{"compound": "tetragonal GeS₄Y₂", "space_group": "#119", "method": "DFT (PBE)", "length of lattice vector a [Å]": 5.502, "lattice parameter c [Å]": 11.00, "density ρ [g cm⁻³]": 3.778, "mean nearest-neighbor separation [Å]": 2.715, "shortest S nearest-neighbour distance [Å]": 2.707, "maximum first-shell bond length around sulfur [Å]": 2.788}
{"compound": "TbFeGe", "space_group": "P-6m2", "method": "DFT (PBE)", "length of lattice vector a [Å]": 4.207, "lattice parameter c [Å]": 18.76}
{"compound": "MnNiP", "space_group": "P-62m", "method": "DFT (LDA)", "length of lattice vector a [Å]": 5.723, "lattice parameter c [Å]": 3.376, "density ρ [g cm⁻³]": 7.523, "mean nearest-neighbor separation [Å]": 2.211, "shortest Mn nearest-neighbour distance [Å]": 2.288, "maximum first-shell bond length around manganese [Å]": 2.624}
{"compound": "orthorhombic B₁₀Gd₂Ni", "space_group": "#55", "method": "PBE+U", "length of lattice vector a [Å]": 5.576, "b-axis lattice constant [Å]": 11.13, "lattice parameter c [Å]": 4.162}
{"compound": "rhombohedral ordered Ge₀.₂₅Si₀.₇₅O₂", "space_group": "#160", "method": "DFT (PBEsol)", "length of lattice vector a [Å]": 5.373, "lattice parameter c [Å]": 26.42, "density ρ [g cm⁻³]": 2.149, "mean nearest-neighbor separation [Å]": 1.626}
{"compound": "monoclinic CuFe₁₁O₁₆", "space_group": "#5", "method": "PBE+U", "length of lattice vector a [Å]": 8.494, "b-axis lattice constant [Å]": 8.555, "lattice parameter c [Å]": 8.677, "lattice angle β of the conventional cell [degrees]": 90.20}
{"compound": "LuFe6Sn6", "space_group": "P6/mmm", "method": "DFT (PBE)", "length of lattice vector a [Å]": 5.401, "lattice parameter c [Å]": 8.927}
{"compound": "orthorhombic As₂LaLiV", "space_group": "#47", "system": "without spin polarization", "method": "DFT (PBEsol)", "length of lattice vector a [Å]": 4.068, "b-axis lattice constant [Å]": 4.060, "lattice parameter c [Å]": 5.639, "density ρ [g cm⁻³]": 6.181, "mean nearest-neighbor separation [Å]": 2.642}
{"compound": "B31 NiSi", "method": "DFT (PBE)", "length of lattice vector a [Å]": 5.143, "b-axis lattice constant [Å]": 3.391, "lattice parameter c [Å]": 5.602, "density ρ [g cm⁻³]": 5.899, "mean nearest-neighbor separation [Å]": 2.287, "shortest Si nearest-neighbour distance [Å]": 2.287, "experiment": "a = 5.173, b = 3.338, c = 5.605 Å (diffraction, on the paper's own axes), density = 5.86 g/cm³ (B31 (MnP type))"}
{"compound": "monoclinic Cd₂Pb₃Se₅", "space_group": "#12", "method": "DFT (r2SCAN)", "length of lattice vector a [Å]": 13.20, "b-axis lattice constant [Å]": 6.065, "lattice parameter c [Å]": 9.377, "density ρ [g cm⁻³]": 7.653, "mean nearest-neighbor separation [Å]": 2.863, "lattice angle β of the conventional cell [degrees]": 134.1}
{"compound": "hexagonal PbTe₂Zn", "space_group": "#187", "system": "at 1.5 GPa", "method": "PBE+D3(BJ)", "length of lattice vector a [Å]": 4.262, "lattice parameter c [Å]": 17.21, "density ρ [g cm⁻³]": 6.473, "mean nearest-neighbor separation [Å]": 2.775, "shortest Zn nearest-neighbour distance [Å]": 2.556, "maximum first-shell bond length around zinc [Å]": 2.556}
{"compound": "rhombohedral ordered Ge₀.₉Si₀.₁", "space_group": "#160", "system": "uniaxially strained by +1% along [112̄0]", "method": "DFT (LDA)", "length of lattice vector a [Å]": 3.960, "lattice parameter c [Å]": 48.33, "density ρ [g cm⁻³]": 5.142, "mean nearest-neighbor separation [Å]": 2.416, "shortest Si nearest-neighbour distance [Å]": 2.382, "maximum first-shell bond length around silicon [Å]": 2.418}
{"compound": "monoclinic ordered Nb₀.₂₅Ta₀.₇₅P", "space_group": "#6", "system": "uniaxially strained by +1.2% along [100]", "method": "DFT (PBE)", "length of lattice vector a [Å]": 6.117, "b-axis lattice constant [Å]": 3.363, "lattice parameter c [Å]": 6.365, "density ρ [g cm⁻³]": 9.633, "mean nearest-neighbor separation [Å]": 2.501, "shortest Nb nearest-neighbour distance [Å]": 2.500}
{"compound": "monoclinic ordered Ge₂.₅Si₀.₅N₄", "space_group": "#6", "system": "uniaxially strained by +2.25% along [010]", "method": "DFT (PBE)", "length of lattice vector a [Å]": 7.996, "b-axis lattice constant [Å]": 3.148, "lattice parameter c [Å]": 8.015, "density ρ [g cm⁻³]": 4.778, "mean nearest-neighbor separation [Å]": 1.826, "shortest Si nearest-neighbour distance [Å]": 1.746}
{"compound": "tetragonal Co₂Si₂Zr", "space_group": "#139", "system": "uniaxially strained by +3% along [001]", "method": "DFT (PBEsol)", "length of lattice vector a [Å]": 3.680, "lattice parameter c [Å]": 9.896, "density ρ [g cm⁻³]": 6.572, "mean nearest-neighbor separation [Å]": 2.364, "shortest Zr nearest-neighbour distance [Å]": 2.865, "maximum first-shell bond length around zirconium [Å]": 3.083}
{"compound": "orthorhombic CGe₃HfSi₃", "space_group": "#25", "method": "DFT (PBEsol)", "length of lattice vector a [Å]": 3.868, "b-axis lattice constant [Å]": 7.174, "lattice parameter c [Å]": 5.561, "density ρ [g cm⁻³]": 5.301, "mean nearest-neighbor separation [Å]": 2.176, "shortest Hf nearest-neighbour distance [Å]": 2.175}